Task: estimate the r²SCAN result for Sb substituting for Si (site 4 of 4) in Ta3NbSi4C8 (space group P3m1) (25% Sb).
Answer: mean distance from the doped site to its 4 nearest neighbours 2.463 Å and change in volume per atom 11.19 %

Task: estimate the HSEsol result for trigonal Te.
Answer: calculated smallest direct gap 0.517 eV
Measurements on it find a band gap of 0.33 eV.

Task: estimate the vdW-DF-C09 result for MgAgAs-type LuAuSn(110) (d_slab = 9.4 Å).
Answer: work function 3.71 eV

Task: estimate the GGA-PBEsol result for a (10-10) film of Co (about 11 Å thick).
Answer: work function 4.84 eV